La<sub>3</sub>ZnCdSn<sub>2</sub> (#44)
functional: HSE06
volume per atom: 30 Å³/atom

Hf<sub>3</sub>VC<sub>2</sub>N<sub>2</sub> (#99)
functional: MACE-MPA-0 (machine-learned potential)
volume per atom: 11 Å³/atom

LaYO4 (P1), +1.5% biaxial strain in the (010) plane
functional: HSE06
volume per atom: 14 Å³/atom

CdZn<sub>2</sub>S<sub>3</sub> (#9)
functional: HSE06
volume per atom: 22 Å³/atom

SnS (#36), under 2 GPa
functional: r²SCAN+rVV10
volume per atom: 23 Å³/atom
measured: SnS (Pnma) at ambient pressure: volume = 24.31 Å³/atom (diffraction)

Ir<sub>2</sub>PdZn<sub>4</sub> (#139)
functional: LDA
volume per atom: 14 Å³/atom

SbNbO<sub>4</sub> (#88)
functional: r²SCAN
volume per atom: 13 Å³/atom
measured: SbNbO4 (Pna21): volume = 13.47 Å³/atom (diffraction)

BiNbO<sub>4</sub> (#13)
functional: SevenNet-0+D3(BJ) (machine-learned potential)
volume per atom: 13 Å³/atom
measured: BiNbO4 (P-1): volume = 13.55 Å³/atom (diffraction)